Computed values

Pt4 Sn1 U1 in F-43m, #216 / MACE-MPA-0 (machine-learned potential) / volume 18.5 Å³/atom
As8 In1 Pb1 Si2 Zn4 in Amm2, #38 / GAM / volume 25.4 Å³/atom
As1 C1 W3 in Cmcm, #63 / DFT-r2SCAN / volume 13.7 Å³/atom
L21 MnPd2In, (001) in-plane biaxial strain of +2% / DFT (LDA) / volume 15.2 Å³/atom
Ni4 S1 in P-42_1c, #114 / SevenNet-l3i5 (machine-learned potential) / volume 11.2 Å³/atom
Al1 B2 Lu1 O6 in R-3, #148 / DFT-HSE06 / volume 9.5 Å³/atom
Cd2 Se1 Te3 Zn2 in Pmm2, #25 / DFT-HSE06 / volume 30.4 Å³/atom
tetragonal copper cadmium germanium selenide, +2.4% [110] uniaxial strain / SOGGA / volume 22.6 Å³/atom
Pb1 Pd2 in P6_3/mmc, #194, (0001) in-plane biaxial strain of +1% / EAM (force field) / volume 19.8 Å³/atom
Al1 B1 N2 in P3m1, #156 / DFT-PBEsol / volume 8.2 Å³/atom
Au1 Pd3 in Cmmm, #65 / DFT-r2SCAN / volume 15.6 Å³/atom
Ge2 Ir6 Si1 in P-62m, #189 / DFT-PBEsol / volume 13.8 Å³/atom
Nb3B4 in Immm, +2% biaxial strain in the (100) plane / DFT-PBEsol / volume 10.6 Å³/atom [experiment: unstrained Nb3B4 (Immm): volume 10.97 Å³/atom (diffraction)]
Se4 Te2 Ti1 V2 in P-6m2, #187 / rev-vdW-DF2 / volume 22.6 Å³/atom
Sr2AlNbO6 (strontium aluminum niobate) in Fm-3m, #225 / optB88-vdW / volume 12.1 Å³/atom
Hf2 Mo1 N6 Nb3 in Amm2, #38, (001) in-plane biaxial strain of -2% / MACE-MPA-0 (machine-learned potential) / volume 10.8 Å³/atom